- tetragonal Nb4N3: DFT-PBE electronic density of states near the Fermi level (within about 0.2 eV) 0.406 states/eV per atom
- YVSe2Te2 (No. 187), fixed ScVSe2Te2 cell: PBE+D3(BJ) mean nearest-neighbor separation 2.742 angstrom, ⟨d⟩ from the Y site to its 6 NNs 2.787 angstrom
- hafnium molybdenum silicide (HfMo2Si2) (No. 139), fixed HfNi2Si2 cell: DFT-PBE theoretical bandgap 0.00 eV
- Si3N4 (trisilicon tetranitride) (No. 227), fixed Ge3N4 cell: DFT-r2SCAN theoretical bandgap 3.24 eV [experiment: unstrained Si3N4 (amorphous): band gap = 5.0 eV (approximate value)]
- intermetallic CoAg3 (No. 25), +3% uniaxial deformation along [100]: DFT-PBEsol V/N 15.4 A^3/atom
- SiGe (No. 8): DFT-PBEsol V/N 21.4 A^3/atom
- MgCdHgSe3 (P3m1), +1.6% biaxial strain in the (11-20) plane: DFT-r2SCAN strain along the (11-20) plane normal -1.512 %
- purple plague (AuAl2) (Fm-3m): WC V/N 18.3 A^3/atom [experiment: volume = 18.00 Å³/atom (diffraction)]
- GeSi2 (No. 74): DFT-PBEsol theoretical bandgap 0.38 eV
- Mg2Si (Fm-3m): BLYP+D3(BJ) Poisson's ratio from the Hill-averaged bulk and shear moduli 0.173, polycrystalline longitudinal sound velocity 8.095 km s⁻¹, polycrystalline shear wave velocity 5.089 km s⁻¹, Debye temperature from elastic constants 611.4 K [experiment: Poisson's ratio = 0.18, Debye temperature = 450 K]
- barium zirconium hafnium oxide (Ba3ZrHf2O9) (No. 65): MACE-MPA-0+D3(BJ) (machine-learned potential) V/N 14.8 A^3/atom
- cobalt thallium chromium oxide (CoTlCrO4) (No. 74): PBE+U net spin moment 0.00 μB/atom